Crystal  Symmetry  System  Method  Remark  Calculated band gap [eV]  lab value
TlSe-type TlInS2  I4/mcm  -  hybrid DFT (HSE06)  -  1.4  TlInS2 (monoclinic layered, C2/c): band gap 2.23 eV (300 K, optical measurements)
Mg3O6Te  R-3  -  evGW0  -  6.7  -
Al5As3Se3  Cm  -  DD-RSH-CAM with spin-orbit coupling  -  2.1  -
Bi2Ga4O9  Pbam  -  evGW0  -  5.1  band gap 2.75 eV (powder)
Ni5Cu2Sb  I4/mmm  -  r2SCAN+rVV10  -  0.0  -
2H-LiNbSe2  -  -  hybrid DFT (HSE06)  -  1.0  -
K2MnTe2  Ibam  -  hybrid DFT (HSE06)  -  3.2  -
Mg3SeTe2  Cc  -  hybrid DFT (HSE06)  -  3.2  -
Rh7Ru  Fm-3m  -  DFT (r2SCAN)  -  0.0  -
AsDyO4  I41/amd  -  DD-r2SCANH  4f levels left out  7.8  -
BaGeWO6  P312  -  hybrid DFT (HSE06)  -  3.8  -
Al4CdMnS8  P-4  -  hybrid DFT (HSE06)  -  4.0  -
wurtzite MgTe  P63mc  -  G0W0 with spin-orbit coupling  -  3.9  band gap 3.49 eV (β, wurtzite, direct)
pyrochlore Nd2O7Pt2  -  -  hybrid DFT (HSE06)  4f levels left out  2.7  -
BBaS3  P1  -  DD-RSH-CAM with spin-orbit coupling  -  3.3  -
chalcopyrite MgSiP2  I-42d  start: r²SCAN  GW (G0W0 from r2SCAN)  -  2.3  band gap 2.34 eV (chalcopyrite, UV-vis-NIR transmittance)
NiPr2Sn6  Cmmm  -  DFT (r2SCAN)  4f levels left out  0.0  -
AlNOZn  Pmc21  -  DD-RSH-CAM with spin-orbit coupling  -  4.5  -
LaNi3Rh2  Cmmm  -  DFT (r2SCAN)  -  0.0  -
MoN2Y  P-1  -  DD-RSH-CAM with spin-orbit coupling  -  0.5  -
MgMn(CO3)2  R-3  -  r2SCAN+U  -  4.5  -
BaFMnP  P4/nmm  -  hybrid DFT (HSE06)  -  1.9  -
Rb3Au4  Cmcm  -  DFT-PBEsol  -  0.0  -
KVO2(SeO4)·H2O  P21/c  -  hybrid DFT (HSE06)  -  4.7  -